First-principles data

Experiment gives Eu3Fe5O12 (Ia-3d) a shear modulus of 74.5 GPa (garnet, 298 K, Hill average of single-crystal stiffnesses), a Young's modulus of 192.6 GPa (garnet, 298 K, Hill average of single-crystal stiffnesses), a Poisson's ratio of 0.293 (garnet, 298 K, Hill average of single-crystal stiffnesses), a C11 of 251 GPa (garnet) and a C12 of 107 GPa (garnet, single crystal, 300 K). At the RPBE level, Eu3Fe5O12 (Ia-3d) shows an isotropic shear modulus of 54.4 GPa, an isotropic Young's modulus of 141 GPa, an isotropic Poisson's ratio of 0.298, an elastic constant C11 of 189 GPa, an elastic constant C12 of 80.2 GPa and an elastic constant C13 of 80.2 GPa.
Experimentally, ZnS (F-43m) has a shear modulus of 33 GPa (cubic, polycrystal, 293 K, isotropic average from single-crystal data), a Young's modulus of 74 GPa (polycrystal, standard CVD), a Poisson's ratio of 0.29 (sphalerite, CVD material), a C11 of 98.1 GPa (zinc blende) and a C12 of 62.7 GPa (zinc blende). According to r2SCAN0, zinc-blende ZnS (F-43m) has an isotropic shear modulus of 36.2 GPa, an isotropic Young's modulus of 94.6 GPa, an isotropic Poisson's ratio of 0.305, an elastic constant C11 of 110 GPa, an elastic constant C12 of 66.4 GPa and an elastic constant C13 of 66.4 GPa.
In experiments on NbIr (P4/mmm), the Young's modulus is 268 GPa (L1_0). At the r2SCAN+D3 level, L10 NbIr shows an isotropic shear modulus of 115 GPa, an isotropic Young's modulus of 304 GPa, an isotropic Poisson's ratio of 0.322, an elastic constant C11 of 471 GPa, an elastic constant C12 of 154 GPa and an elastic constant C13 of 209 GPa.
Experimentally, HfCoSb (F-43m) has a Young's modulus of 192 GPa (half-Heusler, polycrystal, spark plasma sintered, PEM). According to r2SCANh, half-Heusler HfCoSb (F-43m) has an isotropic shear modulus of 95.9 GPa, an isotropic Young's modulus of 239 GPa, an isotropic Poisson's ratio of 0.248, an elastic constant C11 of 314 GPa, an elastic constant C12 of 80.9 GPa and an elastic constant C13 of 80.9 GPa.
At the MS2 level, RhAs3 (Im-3) shows an isotropic shear modulus of 84.0 GPa, an isotropic Young's modulus of 207 GPa, an isotropic Poisson's ratio of 0.235, an elastic constant C11 of 251 GPa, an elastic constant C12 of 70.6 GPa and an elastic constant C13 of 70.6 GPa.
At the vdW-DF2 level, rhombohedral PrAlO3 shows an isotropic shear modulus of 111 GPa, an isotropic Young's modulus of 274 GPa, an isotropic Poisson's ratio of 0.237, an elastic constant C11 of 330 GPa, an elastic constant C12 of 109 GPa and an elastic constant C13 of 78.4 GPa.
In the lab, FeAl2O4 (Fd-3m) shows a shear modulus of 84.5 GPa (hercynite, spinel, single crystal, 298 K), a Poisson's ratio of 0.324 (spinel, 298 K, Hill average from single-crystal constants, ultrasonic pulse), a C11 of 266 GPa (hercynite, spinel, single crystal, 298 K) and a C12 of 182.5 GPa (hercynite, spinel, single crystal, 298 K). According to LAK, hercynite (FeAl2O4) has an isotropic shear modulus of 88.2 GPa, an isotropic Young's modulus of 231 GPa, an isotropic Poisson's ratio of 0.312, an elastic constant C11 of 277 GPa, an elastic constant C12 of 169 GPa and an elastic constant C13 of 169 GPa.
At the MS2 level, antiferroelectric orthorhombic PbHfO3 shows an isotropic shear modulus of 77.5 GPa, an isotropic Young's modulus of 196 GPa, an isotropic Poisson's ratio of 0.265, an elastic constant C11 of 205 GPa, an elastic constant C12 of 100 GPa and an elastic constant C13 of 62.8 GPa.
Experiment gives CaCO3 (R-3c) a shear modulus of 31.81 GPa (calcite, 298 K, Hill average from measured single-crystal stiffnesses, ultrasonic pulse), a Young's modulus of 85 GPa (calcite), a Poisson's ratio of 0.31 (calcite, isotropic average), a C11 of 148.06 GPa (calcite, single crystal, 300 K), a C12 of 54.2 GPa (calcite, single crystal) and a C13 of 54.64 GPa (calcite, single crystal, 300 K). At the HSE level, calcite CaCO3 (R-3c) shows an isotropic shear modulus of 34.1 GPa, an isotropic Young's modulus of 89.4 GPa, an isotropic Poisson's ratio of 0.311, an elastic constant C11 of 155 GPa, an elastic constant C12 of 60.7 GPa and an elastic constant C13 of 55.4 GPa.
Experimentally, CaWO4 (I41/a) has a shear modulus of 37.18 GPa (tetragonal, 295 K, Hill average of measured adiabatic single-crystal elastic constants), a Young's modulus of 96 GPa, a Poisson's ratio of 0.293 (tetragonal, 295 K, Hill average of single-crystal elastic constants), a C11 of 146 GPa (tetragonal, single crystal, 298 K), a C12 of 62.6 GPa (tetragonal, single crystal, 298 K) and a C13 of 50.4 GPa (single crystal, 293 K). At the r2SCAN+rVV10 level, scheelite-type CaWO4 shows an isotropic shear modulus of 39.4 GPa, an isotropic Young's modulus of 103 GPa, an isotropic Poisson's ratio of 0.308, an elastic constant C11 of 161 GPa, an elastic constant C12 of 73.0 GPa and an elastic constant C13 of 50.1 GPa.
According to LAK, inverse spinel MgIn2S4 (Imma) has an isotropic shear modulus of 30.7 GPa, an isotropic Young's modulus of 80.9 GPa and an isotropic Poisson's ratio of 0.318.
In experiments on GeO2 (P42/mnm), the shear modulus is 150.8 GPa (rutile structure, 298 K, isotropic average), the Young's modulus is 378 GPa (tetragonal), the Poisson's ratio is 0.26 (tetragonal), the C11 is 337.2 GPa (rutile structure, 298 K), the C12 is 188.2 GPa (rutile structure, 298 K) and the C13 is 187.4 GPa (single crystal, ultrasonics). At the revPBE level, argutite (GeO2) shows an isotropic shear modulus of 118 GPa, an isotropic Young's modulus of 293 GPa, an isotropic Poisson's ratio of 0.239, an elastic constant C11 of 239 GPa, an elastic constant C12 of 121 GPa and an elastic constant C13 of 144 GPa.